Calculated properties

Ga$_3$PAsSb [P3m1], Se substituting for Sb, 1/4 substitution
functional: DFT-PBEsol
cell length a: 4.061 Å
cell length c: 9.906 Å
avg. dopant–NN distance (4 neighbors): 2.563 Å
change in average atomic volume: -0.564 %

In2GaSeS3 [P3m1], sheet, 1 layer
functional: DFT (LDA)
remark: doubtful: it includes the strain energy of another functional's geometry
ΔE$_f$: -0.52 eV per atom

InCl [Cmcm], (001) surface, 6.7 Å film
functional: rSCAN
IP: 5.44 eV

Y2ScInAl8N12 [Cm]
functional: DFT-r2SCAN
mean separation ⟨d⟩ between scandium and its 4 closest neighbors: 2.145 Å
mean separation ⟨d⟩ between indium and its 4 closest neighbors: 2.199 Å

Sc$_2$ZrAs$_2$S$_2$ [Pmmm], Se substituting for S (next to 2 Sc and 2 Zr), 1/8 substitution
functional: DFT-PBEsol
mean density of states in a window of roughly ±0.4 eV centred on E$_F$: 0.359 states/eV per atom

TaMo$_2$SnSe$_3$S$_5$ [P3m1]
functional: DFT-PBE
mean density of states in a window of roughly ±0.4 eV centred on E$_F$: 0.328 states/eV per atom

Al$_2$CoRu [P4/mmm]
functional: DFT-r2SCAN
θ$_D$ from the mean sound velocity: 616.1 K

InGaSSe, sheet
functional: PBE+D3
remark: doubtful
EA: 4.53 eV

GaAs, (10$\bar{1}$0) thin film, roughly 10 angstroms thick
functional: DFT-PBEsol
cell length a: 4.010 Å
b lattice parameter: 6.609 Å
mean NN distance: 2.423 Å
thickness excluding van der Waals radii: 8.544 Å

SiC [Pm], B substituting for C (site 2 of 6), 1/12 substitution
functional: DFT-r2SCAN
mean density of states in a window of roughly ±0.4 eV centred on E$_F$: 0.033 states/eV per atom

LaCu2Sn2 [P4/nmm], (100) surface, 4.5 Å film
functional: PET-OMAD-S (machine-learned potential)
surface energy γ: 0.88 J m⁻²

WMoN$_2$(11$\bar{2}$0) surface [P3m1], film thickness 5.6 Å
functional: DFT-r2SCAN
mean density of states in a window of roughly ±0.2 eV centred on E$_F$: 0.471 states/eV per atom

ZrTiO4 [Cmmm]
functional: DFT-PBE
calculated energy gap: 2.18 eV
observed: ZrTiO4 (alloy, Pbcn): band gap 3.65 eV (diffuse reflectance at room temperature)

Ge$_3$Sn$_3$N$_8$ [R$\bar{3}$m]
functional: DFT-PBEsol
volume per atom: 11.7 Å³/atom

MoWTe$_4$ [C2/m]
functional: r2SCAN+rVV10
remark: doubtful
m$_h$* (harmonic average over directions): 1.337 m0

Li$_3$Sb [Immm]
functional: vdW-DF2
maximum zone-centre phonon frequency ω$_{max}$ of the modelled cell: 384.4 cm⁻¹